Simulation summary

formula; space group; system; theory; volume per atom [Å³/atom]; observed
Mg4Al; Immm; -; EAM (force field); 21.5; -
Cs2Fe4Se3S; Amm2; -; SevenNet-l3i5 (machine-learned potential); 21.2; -
Nb4NiRu; P2/m; -; r2SCAN+rVV10; 16.1; -
Ba2Pd; I4/mmm; -; LAK; 43.5; -
InAl2N3; I-4m2; -; PBEsol; 12.0; -
SrCuGe3; I4mm; -; MACE-MPA-0 (machine-learned potential); 20.8; -
HfZr2VN4; P3m1; -; r2SCAN+SOC; 11.1; -
Au5SiSb; P4/mmm; -; MACE-MPA-0 (machine-learned potential); 19.3; -
In2NiCu; P4/mmm; -; r2SCAN+rVV10; 15.6; -
L11 PtPd; -; -; HISS; 14.9; -
HfZrTiN2; R3m; -; MS0; 13.2; -
Ag2In; Cmcm; biaxial ε∥ = +0.75%, (001) plane; HISS; 19.3; -
MgTe; F-43m; +0.8% uniaxial deformation along [001]; PBEsol; 33.4; unstrained MgTe (P63mc): volume 32.42 Å³/atom (diffraction)
ScPdCuNi3; R3m; -; r²SCAN; 12.8; -
MgPb3S4; P3m1; -; PBEsol; 30.3; -
BaMgS2O8; R-3; +2.4% biaxial strain in the (10-10) plane; r²SCAN; 13.1; -
CdHgZn5O7; R3m; -; CAM-B3LYP; 13.1; -
LiGaSTe; Cc; -; HSE06; 24.6; -
Al4NPAs2; P-4m2; -; PET-OMAD-S (machine-learned potential); 18.4; -
CuAl5; Pmmm; -; optPBE-vdW; 15.8; -
Ni6In2C; Fm-3m; -; PET-OMat-S (machine-learned potential); 12.1; -
HfZrN2O; I4mm; -; optB88-vdW+U; 17.7; -
Y2PdAg; P4/mmm; -; HSE06; 22.9; -
In4As3Sb; R3m; -; r²SCAN; 30.1; -